Q: What does GGA-PBEsol give for ScMoV4 [F-43m, No. 216]?
A: The volume is 15 Å³ per atom.

Q: What does HSE12s give for In4NPAs2 [P-42m, No. 111]?
A: The volume is 24 Å³ per atom.

Q: What does PET-MAD-S 1.6+D3(BJ) (machine-learned potential) give for Fr2TlInBr6 [Fm-3m, No. 225]?
A: The volume is 38 Å³ per atom.

Task: estimate the MACE-MPA-0 (machine-learned potential) result for Sc4BiSb3 [Cmmm, No. 65].
Answer: volume 26 Å³ per atom

Task: estimate the HSE06+D3(BJ) result for TaMo3S4Se4 [P3m1, No. 156].
Answer: volume 18 Å³ per atom

Task: estimate the GGA-PBEsol result for Ag2CaPbBr6 [R3, No. 146].
Answer: volume 30 Å³ per atom

Q: What does r²SCAN+D3(BJ)-ATM give for ordered MoS0.5SeTe0.5 [R3m, No. 160] ((0001) biaxial strain, ε = -2.4%)?
A: The volume is 20 Å³ per atom.

Q: What does r²SCAN+D3(BJ)-ATM+SOC give for ordered Cd0.4Hg0.4Zn0.2Se [R3m, No. 160]?
A: The volume is 27 Å³ per atom.

Task: estimate the GGA-PBEsol result for cadmium monosulfide [R3m, No. 160] ((0001) biaxial strain, ε = +0.75%).
Answer: volume 25 Å³ per atom
In the lab, unstrained CdS (F-43m) shows a volume of 24.81 Å³/atom (diffraction).

Task: estimate the GGA-PBEsol result for TlInMo2O8 [P-3m1].
Answer: volume 18 Å³ per atom

Task: estimate the GGA-PBEsol result for B19 TiAu [Pmma].
Answer: volume 16 Å³ per atom
When TiAu (Pm-3m) is measured, the volume is 17.23 Å³/atom (diffraction).

Q: What does mBEEF give for ordered Mg0.25Cd0.75S [R3m, No. 160] ((10-10) biaxial strain, ε = -4.5%)?
A: The volume is 24 Å³ per atom.

Task: estimate the vdW-DF2 result for AlB2-type scandium diboride [P6/mmm, No. 191].
Answer: volume 10 Å³ per atom
Experiment gives it a volume of 10.08 Å³/atom (diffraction).

Q: What does OFR2 give for Cu2SbTe [Amm2]?
A: The volume is 21 Å³ per atom.

Task: estimate the BLYP result for Ba3InO [Pm-3m, No. 221] ((001) biaxial strain, ε = +3%).
Answer: volume 37 Å³ per atom

Task: estimate the r2SCAN meta-GGA result for Hf4Nb4ZnIn [Cmmm, No. 65].
Answer: volume 20 Å³ per atom

Task: estimate the GGA-PBEsol result for BeMg3SeTe3 [Cm, No. 8].
Answer: volume 28 Å³ per atom

Task: estimate the r2SCAN meta-GGA result for CaCdOSe [P63mc].
Answer: volume 21 Å³ per atom

Q: What does GGA-PBEsol give for CaAg2Ga4 [I4/mmm, No. 139]?
A: The volume is 19 Å³ per atom.

Q: What does r2SCAN meta-GGA give for Al3BN2P2 [P-4m2, No. 115]?
A: The volume is 13 Å³ per atom.

Task: estimate the MS1 result for ordered Cs0.25Rb0.25Li0.5Br [Amm2, No. 38].
Answer: volume 34 Å³ per atom

Q: What does r2SCAN meta-GGA give for CdZnGeO4 [Pmc21, No. 26]?
A: The volume is 12 Å³ per atom.

Task: estimate the AM05 result for zinc-blende carborundum.
Answer: volume 10 Å³ per atom
Experimentally, it has a volume of 10.35 Å³/atom (diffraction).

Task: estimate the optB88-vdW result for LiCa4B3N6 [Im-3m, No. 229].
Answer: volume 13 Å³ per atom
As measured, it has a volume of 12.86 Å³/atom (diffraction).